Simulation summary

In2Ga2Al3P7 (space group R3m) / HSE06 / energy at which optical absorption first reaches 10 per micrometre: 3.268 eV / reflectivity R(λ = 589 nm): 28.09 % / refractive index at 589 nm: 3.256 / extinction coefficient at 589 nm: 0.020 / refractive index at 193 nm: 2.079 / extinction coefficient at 193 nm: 3.021
Ir2Sn2SeS (space group Pc), +2.4% (010) biaxial strain / HSE06 / maximum first-shell bond length around sulfur: 2.704 Å / out-of-plane strain ε_⊥ for the (010) orientation: -1.258 %
C4SO7 (space group R3) / BEEF-vdW (remark: doubtful: it includes the strain energy of another functional's geometry) / formation energy from the elements: -0.4 eV per atom
TiPd2Al (space group P63/mmc) / r2SCAN / calculated band gap: 0.0 eV
CrAl3 (space group I4/mmm), uniaxial strain ε = -1% along [001] / PBEsol (remark: not the ground state) / cell volume per atom: 14 Å^3/atom
KNaSrCaI6 (space group R3), uniaxial strain ε = -1% along [11-20] / PBEsol / mean transverse strain ε_trans: 0.385 %
Li4Zn3 (space group I4/mmm) / WC / average DOS within approximately ±0.2 eV of the Fermi level: 0.304 states/eV per atom
Hf5Pd (space group Cmmm) / WC (remark: doubtful: it includes the strain energy of another functional's geometry) / formation energy from the elements: -0.2 eV per atom
C11H6ClO3P (space group P-1) / r2SCAN+rVV10 / calculated minimum direct band gap: 2.725 eV
Sr5PbSe6 (space group P-31m) / PBEsol / ε_s: 18
thortveitite-type Mg2P2O7 / PBEsol / cell volume per atom: 11 Å^3/atom [observed: volume 10.69 Å³/atom (diffraction)]
Pb2MgCdSn2Se6 (space group C2), -0.5% (010) biaxial strain / PET-OMat-S (machine-learned potential) / total energy per atom referenced to zero strain: 0.340 meV per atom / ⟨σ_∥⟩ (tension positive): -0.410 GPa
Mg3Zn3Se5Te (space group P3m1) / PET-OMat-S+D3(BJ) (machine-learned potential) / cell volume per atom: 25 Å^3/atom
MgIrRuMnC (space group Pmmm) / r2SCAN (remark: not the ground state) / total magnetic moment per atom: 0.8 μB/atom
C5FeS5 (space group C2/c) / rVV10 / minimum optical phonon frequency ω_min at the Γ point (imaginary modes negative): 31.11 cm⁻¹
MnFe5GeGa (space group Amm2), +1.5% uniaxial strain along [010], other dimensions held / PBEsol / average DOS within approximately ±0.2 eV of the Fermi level: 0.835 states/eV per atom / spin polarisation of the electronic states near the Fermi level: 14.32 % / largest atomic spin magnetic moment: 2.207 μ_B / total energy per atom referenced to zero strain: 2.241 meV per atom / uniaxial stress σ (positive in tension): 4.087 GPa
Ba3MnO4 (space group R-3c) / HSE06 / total magnetic moment per atom: 0.4 μB/atom
Cu2SiS3 (space group Cm) / LDA (remark: doubtful: it includes the strain energy of another functional's geometry) / relative energy E_rel (reference: Cc ordering): 116.4 meV per atom
SrZnSi (space group P-6m2) / WC / formation energy from the elements: -0.4 eV per atom
SrRhNiBiSb (space group P4/nmm), shear strain of +4.5% between the [100] and [001] directions / PBEsol+DMFT / long-time d-shell moment in the paramagnet (maximum over sites): 0.117 μ_B / largest instantaneous d-shell magnetic moment: 1.132 μ_B / mass enhancement m*/m: 1.169
BaSrNi2Rh4In8 (space group P2/m) / PET-OMat-S (machine-learned potential) / minimum optical phonon frequency ω_min at the Γ point (imaginary modes negative): 46.55 cm⁻¹
Zr2VW3 (space group P4/mmm) / MACE-MPA-0 (machine-learned potential) / B_0: 179 GPa
Cu2GaAlS4 (space group Ama2) / PBEsol (remark: doubtful: it relaxed to a cell whose proportions differ from the given one's by over 8%) / relative energy E_rel (reference: I-42m ordering): 38.84 meV per atom
Zr2GaB (space group R-3m) / HSE06 / average DOS within approximately ±0.2 eV of the Fermi level: 0.349 states/eV per atom / mean Fermi velocity ⟨v_F⟩: 6.032 10⁵ m/s
YRuPt (space group Imma) / PET-OMat-S (machine-learned potential) (remark: without LO-TO splitting) / highest optical phonon frequency at Γ: 239 cm⁻¹
Sr2RuCuZn6 (space group C2/m), +3% (001) biaxial strain / r2SCAN / maximum first-shell bond length around strontium: 4.312 Å / out-of-plane strain ε_⊥ for the (001) orientation: -3.567 %
C16H10HgN4S4 (space group C2), -2.4% biaxial strain parallel to (001), zero out-of-plane strain / rVV10 / total energy per atom referenced to zero strain: 1.310 meV per atom / ⟨σ_∥⟩ (tension positive): -0.864 GPa
Hf4BP3 (space group Pm-3m) / r2SCAN / formation energy from the elements: -1.2 eV per atom
Cr2O (space group Pbcn), on the lattice of Cr2N / LDA+U+SOC / calculated band gap: 0.0 eV
moganite (SiO2), -0.8% (010) biaxial strain / HSE06 / calculated minimum direct band gap: 8.019 eV [observed: unstrained SiO2 (P42/mnm): optical gap 8.75 eV (single crystal, 290 K, optical absorption threshold)]
RuCuP (space group F-43m) / PBEsol / B_0: 210 GPa
Mn3Fe2IrSi6 (space group C2/m) / SevenNet-0 (machine-learned potential) / G_VRH: 48.61 GPa / Young's modulus E in the Hill approximation: 136.0 GPa / Poisson's ratio ν_H in the Hill approximation: 0.399 / longitudinal sound speed in the polycrystalline material: 6.132 km s⁻¹ / shear sound speed (polycrystalline): 2.511 km s⁻¹ / elastic Debye temperature θ_D: 375.6 K